Simulation summary

[EAM (force field)] B11 TiAg (P4/nmm), +1.5% axial strain along [100] at fixed cross-section (remark: without LO-TO splitting): maximum zone-center phonon frequency (no LO-TO splitting) = 252 cm⁻¹
[PET-OMat-S (machine-learned potential)] ScInAlN3 (I4mm) (remark: without LO-TO splitting): maximum zone-center phonon frequency (no LO-TO splitting) = 688 cm⁻¹
[Tersoff (force field)] ordered Ge₀.₉Si₀.₁ (I4̄m2), +1.2% shear, axes [001] and [100] (remark: without LO-TO splitting): maximum zone-center phonon frequency (no LO-TO splitting) = 433 cm⁻¹
[PET-OMAD-S (machine-learned potential)] MoAg (Cmmm), -1% uniaxial strain along [001] (remark: without LO-TO splitting): maximum zone-center phonon frequency (no LO-TO splitting) = 215 cm⁻¹
[PBEsol+D3(BJ)] zinc-blende GaP (F-43m), -3% biaxial strain in the (001) plane (remark: without LO-TO splitting): maximum zone-center phonon frequency (no LO-TO splitting) = 395 cm⁻¹ [experimental value: unstrained GaP (F-43m): highest zone-centre phonon = 364.8 cm⁻¹ (far-infrared ellipsometry)]
[MACE-MPA-0 (machine-learned potential)] ordered Cd₀.₅Zn₀.₅Te (P3m1), -3% axial strain along [112̄0] at fixed cross-section (remark: without LO-TO splitting): maximum zone-center phonon frequency (no LO-TO splitting) = 164 cm⁻¹
[DFT-PBEsol] TiGeO₄ (P2₁/c), ε_[100] = -3%, uniaxial (remark: without LO-TO splitting): maximum zone-center phonon frequency (no LO-TO splitting) = 805 cm⁻¹
[DFT-PBEsol] AlBN₂ (P3m1), at 2 GPa (remark: without LO-TO splitting): maximum zone-center phonon frequency (no LO-TO splitting) = 1027 cm⁻¹